With PBE, we obtain for Sn₃In₄Ca (space group P4/mmm) a net moment of 0.00 μB per atom. With r2SCAN+rVV10, we obtain for AlGe2Se (space group P-3m1) a holes' distance to the next band at their edge of 0.00 eV, an electrons' least distance to the next band, among the states near their edge of 0.56 eV, a holes' least distance to the next band, among the states near their edge of 0.00 eV and a mean hole mass within the layers of 0.30 mₑ. With r2SCAN+rVV10, we obtain for BaLiCl₃ (space group Pm-3m) a net moment of 0.00 μB per atom. When CdGa2Se4 (I-4) is measured, the electron mass is 0.14 m_e (single crystal, 13 K, analysis of measured exciton spectra). With r2SCAN+D4, we obtain for CdGa2Se4 (space group R-3m) a density-of-states mass of the electrons of 0.13 mₑ, an electrons' least distance to the next band, among the states near their edge of 0.76 eV, an electron mass in the lightest direction of 0.12 mₑ, an electron mass in the heaviest direction of 0.19 mₑ, an electrons' distance to the next band at their edge of 0.88 eV and a density-of-states mass of the holes of 7.95 mₑ. With HSE06, we obtain for Na₂SiH₆ (space group P-3m1) a calculated least direct gap of 2.52 eV. Calculations on HF₄N (space group P2₁) with rev-vdW-DF2 yield a net moment of 0.00 μB per atom. Measurements on Na2CO3 (C2/m) find a volume of 11.52 Å³/atom (diffraction). Calculations on Na₂CO₃ (space group Pmmn) with r²SCAN yield a volume of 13.0 Å³ per atom. With PBEsol, fully quasi-harmonic, we obtain for perovskite PdCaH₃ (space group Pm-3m) a mean linear thermal expansion at 300 K in the full quasi-harmonic approximation by PBEsol of 11.9 10⁻⁶/K. With PET-OMAD, anharmonic (SCPH), static frequency at 300 K (on a structure that the potential relaxed and DFT didn't), we obtain for AgCaCl3 (space group Cmcm) (temperature: 300) a static frequency of the lowest optical mode at Γ at 300 K by SCPH in a learned potential of -23 cm⁻¹. Calculations on K3BaSbTe (space group Pmmn) with r2SCAN+rVV10 yield a net moment of 0.00 μB per atom. With r2SCAN, of the electrons alone, at long wavelengths, we obtain for Mg(HCO₂)₂ (space group P2₁/c) a refractive index of 1.540 and a birefringence of 0.150. Calculations on AuTl2Br (space group I4/mcm) with r2SCAN+rVV10 yield a density of 10.37 g/cm³, an energy above competing phases of 149 meV/atom, a cohesive energy of 2.85 eV/atom and a states at Fermi level of 0.06 per eV per atom. Calculations on AlMgRbF₆ (space group Imma) with r²SCAN (remark: without LO-TO splitting) yield a top optical phonon of 648 cm⁻¹. With r²SCAN, we obtain for ScKCs₂F₆ (space group Fm-3m) an energy of formation of -3.60 eV per atom. Calculations on HgTh₂ (space group I4/mcm) with r²SCAN yield a plasma energy in r2SCAN of 3.97 eV, a resistivity at 300 K of a square wire 8 nm wide in r2SCAN of 45.6 μΩ cm, a phonon-limited resistivity at 77 K by Ziman's formula in r2SCAN of 10.04 μΩ cm, a rise of the phonon-limited resistivity with temperature at 300 K in r2SCAN of 0.34 % per K, a Drude lifetime of the electrons at 300 K of 7.1 fs and a ratio of the highest to the lowest resistivity by direction in r2SCAN of 1.47. With r2SCAN+rVV10, we obtain for NiLiN (space group P-6m2) a volume of 12.4 Å³ per atom. Calculations on Li2TlIn (space group Fm-3m) with r2SCAN with the coupling to phonons yield a Sommerfeld coefficient γ in r2SCAN of 5.20 mJ/(mol K²). Calculations on Mo₂Th (space group Fd-3m) with r²SCAN yield a volume of 20.6 Å³ per atom. With PBEsol, we obtain for BiPaO4 (space group I41/amd) an electronic permittivity of 7.04, a lowest optical vibration at Γ of 81 cm⁻¹, a highest vibration at Γ, with the longitudinal shift of 623 cm⁻¹ and a mean frequency of the polar vibrations of 179 cm⁻¹. Calculations on Li₆RbTe (space group P4/mmm) with PBEsol yield a density of 1.82 g/cm³ and a states at Fermi level of 0.46 per eV per atom. Calculations on NbHg₂AgF₆ (space group P-31m) with vdW-DF3-opt2 yield an energy of formation of -2.19 eV per atom. With HSE06, we obtain for Ge2BrCl7 (space group Pm) a calculated least direct gap of 4.35 eV. With r2SCAN+D4, we obtain for ZnWO2Cl4 (space group Cm) an energy of formation of -1.65 eV per atom. Calculations on Li₄SeBr₂ (space group R3m) with r2SCAN+rVV10 yield an energy of formation of -1.54 eV per atom.